First-principles data

compound, symmetry, system, functional, remark, result, lab value
α-cristobalite SiO2, P41212, -, non-SCC DFTB (tight binding), -, V/N 13.5 Å³ per atom, volume = 14.27 Å³/atom (diffraction)
Ag2Au3Zn, P4/mmm, cell parameters taken from Ag2Pd3Zn, HSE06, without LO-TO splitting, highest Γ-point phonon frequency 199 1/cm, -
MoCoPt2, Cmcm, -, r2SCAN, -, V/N 14.3 Å³ per atom, -
Cr2AlGaS6, Cm, -, r²SCAN+rVV10, -, E_form -1.12 eV per atom, -
TiPt5, Cmmm, -, PBEsol, without LO-TO splitting, highest Γ-point phonon frequency 235 1/cm, -
Li2ZnSc2Se4S, Cm, -, r²SCAN0, -, calculated energy band gap 4.31 eV, -
Zr2AlN, R-3m, -, PBEsol, -, V/N 16.1 Å³ per atom, -
CaCuRuGe2, I-4m2, -, PBEsol, -, bulk modulus 101 GPa, -